According to PBEsol, L10 CoPt (space group P4/mmm) has a lowest zone-center optical phonon frequency (negative if imaginary) of 162.7 cm-1. At the r2SCAN level, ordered Cs0.5K0.5MgSb0.25As0.75 (space group I4mm) (remark: without LO-TO splitting) shows an ω_max(Γ) of 314 cm-1. According to r2SCAN, Y6WO12 (space group R-3) (+3% equibiaxial strain in (11-20)) has a mean atomic volume of 14.0 Å³/atom. Experimentally, unstrained Y6WO12 (R-3) has a volume of 13.45 Å³/atom (diffraction). At the AM05 level, KNaYScSe4 (space group P2/m) (remark: doubtful: it includes the strain energy of another functional's geometry) shows an E_f of -1.61 eV atom⁻¹. According to MACE-MPA-0 (machine-learned potential), NbV7Ru4 (space group Cm) has a S-wave velocity of the polycrystalline material of 3.524 km s⁻¹ and an elastic Debye temperature θD of 488.4 K. According to HSEsol+SOC, La2InCuSi2 (space group P-6m2) (same cell size and shape as La2AgCuSi2) has a calculated electronic band gap of 0.00 eV. At the MS-B86bl level, ferric arsenate (FeAsO4) (space group I41md) shows a net spin moment of 0.50 μB/atom. At the MACE-MPA-0 (machine-learned potential) level, Rb2TlTaSe4 (space group I-42m) shows an E_f of -0.96 eV atom⁻¹. At the PBEsol level, Al2S2Se (space group I41md) shows a static dielectric constant ε0 of 7.4. According to PBEsol, MgTiRu2 (space group P4/mmm) has an elastic stiffness c13 of 109.3 GPa, an elastic stiffness c33 of 219.4 GPa, an elastic stiffness c44 of 74.26 GPa, a polarization-averaged intraband plasma energy of 6.087 eV, an unscreened plasma energy in the basal plane of 6.147 eV and a Drude plasma energy ħω_p along the c axis of 5.967 eV. At the BEEF-vdW level, Mo2Sn3Pb (space group Fmm2) shows a calculated electronic band gap of 0.00 eV. At the r2SCAN level, Ga2GeS (space group I-42d) (P = 4 GPa) shows a lowest zone-center optical phonon frequency (negative if imaginary) of 74.85 cm-1. According to r2SCANh, K2Na2TiTe4 (space group C222) has a calculated minimum direct band gap of 2.209 eV. At the LDA level, YAgNi (space group Imma) shows a mean atomic volume of 16.9 Å³/atom. At the MACE-MPA-0 (machine-learned potential) level, BiGaO2S (space group P4mm) shows an elastic stiffness c44 of 25.16 GPa, a VRH Poisson's ratio of 0.322, a longitudinal sound speed in the polycrystalline material of 4.699 km s⁻¹, a S-wave velocity of the polycrystalline material of 2.410 km s⁻¹ and an elastic Debye temperature θD of 316.8 K. According to HSE06, LiYS2 (space group P4/mmm) has an E_f of -1.97 eV atom⁻¹.